Computed values

compound	symmetry	case	method	result	experimental value
In2O3	Pbcn	(100) surface, 11.9 Å film	PBEsol	calculated lowest direct bandgap 1.013 eV	In2O3 (Ia-3): optical gap = 3.75 eV (undoped)
Al3 N1 P1 Sb1(010) surface	Cm, monoclinic	5.4 Å thick film	MACE-MPA-0 (machine-learned potential)	specific surface energy 0.6 J/m²	-
Y2LuScO6	R3	-	MACE-MPA-0 (machine-learned potential)	transverse elastic wave velocity in the polycrystal 3.430 km/s; elastic Debye temperature θ_D 476.0 K	-
rutile tin(IV) oxide(001) surface	-	4.9 Å thick film	HSE06	ionization potential (IP) 7.4 eV	SnO2 (rutile, P42/mnm): ionisation energy = 8.5 eV